Calculated properties

Task: estimate the DFT-HSE06 result for CuNaSe (P4/nmm) (+2% [110] uniaxial strain).
Answer: calculated direct band gap 1.248 eV

Q: What does DFT (LDA) give for Ni4GeSi3 (R3) ((10-10) in-plane biaxial strain of -1.5%)?
A: The density of states within about 0.2 eV of the Fermi energy is 0.352 states/eV per atom.

Q: What does DFT-PBEsol give for Sr2HfTiO6 (P4/mcc) (remark: doubtful)?
A: The hole effective mass (harmonic mean over directions) is 1.872 mₑ.

Q: What does DFT-PBEsol give for Ga3InN4 (Pm-3m)?
A: The density is 7.648 g/cc, the mean distance to the closest neighbouring atom is 2.177 Å, the lattice parameter along the a axis is 4.353 Å and the average Ga-site bond length (6 nearest neighbors) is 2.177 Å.

Q: What does PET-OMAD-S (machine-learned potential) give for ScInO3 (C2/m) ((010) plane strained biaxially by +3%, remaining dimensions unchanged)?
A: The strain energy is 22.91 meV atom⁻¹ and the mean in-plane stress (negative in compression) is 9.174 GPa.

Task: estimate the DFT-PBE result for ZnMg3O4 (Imm2) (-1% [100] uniaxial strain).
Answer: calculated direct band gap 2.714 eV

Task: estimate the TPSS result for Nb2Ti3ZrN6 (P4/mmm).
Answer: density of states within about 0.4 eV of the Fermi energy 0.438 states/eV per atom

Q: What does DFT (LDA) give for niccolite (NiAs)?
A: The density of states within about 0.2 eV of the Fermi energy is 0.561 states/eV per atom and the Fermi velocity averaged over the Fermi surface is 5.788 10⁵ m/s.

Task: estimate the PET-OMat-S (machine-learned potential) result for BaHfPCl (R3m) (remark: without LO-TO splitting).
Answer: highest-frequency Γ mode without LO–TO splitting 328 cm⁻¹

Experimentally, FeBiO3 (rhombohedrally distorted perovskite, R3c) has an ordered moment of 4.11 μB (single crystal, for Fe).
Q: What does DFT (LDA) give for FeBiO3 (R3m)?
A: The largest on-site spin moment is 3.678 Bohr magnetons.

Q: What does GW (G₀W₀@PBE) give for ZrHfS4 (P-3m1) (-1.6% [1-100] uniaxial strain)?
A: The calculated Eg is 1.46 eV.

Q: What does PBE+D3 give for ZnMgTe2 (P3m1)?
A: The volume per atom is 30.6 Å³/atom.

Q: What does DFT-PBEsol give for Ta10Ge3Si3 (Fmm2) (remark: doubtful: it includes the strain energy of another functional's geometry)?
A: The enthalpy of formation is -0.52 eV atom⁻¹.

Task: estimate the DFT-PBEsol result for Al5PAs4 (I-4) ((001) in-plane biaxial strain of -4.5%).
Answer: strain energy 34.80 meV atom⁻¹ and mean in-plane stress (negative in compression) -5.782 GPa

Task: estimate the MACE-MPA-0 (machine-learned potential) result for TiWSi2 (Pmc21) (remark: doubtful: it relaxed to a cell whose proportions differ from the given one's by over 8%).
Answer: volume per atom 14.1 Å³/atom

In experiments on Pd (Fm-3m), the longitudinal speed of sound is 4.68 km/s, the transverse speed of sound is 1932 m/s (polycrystal, 293 K) and the Debye temperature is 274 K (fcc).
Q: What does DFT-r2SCAN give for fcc Pd?
A: The polycrystalline longitudinal elastic wave velocity vl is 4.537 km s⁻¹, the polycrystalline shear wave velocity is 1.891 km s⁻¹ and the Debye temperature from elastic wave velocities is 258.3 K.

Q: What does DFT-HSE06 give for In3GaTe2Se2 (F222) (-1% uniaxial strain along [001])?
A: The calculated direct band gap is 0.460 eV.

Task: estimate the DFT-PBEsol result for vacancy-ordered double perovskite Cs2TeI6 (under +3.6% shear between [110] and [001]).
Answer: average high-frequency dielectric constant 5.952 and long-wavelength index of refraction (isotropic average) 2.440

Task: estimate the DFT-PBEsol result for PtRhO4 (Cmmm) (+1.5% [010] uniaxial strain).
Answer: volume per atom 10.6 Å³/atom

Q: What does PET-OMat-S (machine-learned potential) give for Fe3CrO6 (R3) ((0001) in-plane biaxial strain of +1%)?
A: The volume per atom is 10.6 Å³/atom.

Task: estimate the DFT-PBE result for Fe3Co2Ni (P-3m1).
Answer: total magnetic moment per atom 2.07 Bohr magnetons per atom

Q: What does DFT-PBEsol give for AgNi (Pm-3m)?
A: The Fermi velocity averaged over the Fermi surface is 2.339 10⁵ m/s, the largest on-site spin moment is 0.193 Bohr magnetons and the energy relative to the P4/mmm phase is 22.93 meV atom⁻¹.

Q: What does HSE06@PBE give for a two-dimensional structure of HgCdBr4?
A: The calculated direct band gap is 3.418 eV.

Q: What does PET-OMAD-S (machine-learned potential) give for TaNb2C3 (Immm) (+1% biaxial strain in the (001) plane)?
A: The softest optical mode frequency at q = 0 (negative if unstable) is 103.0 cm⁻¹.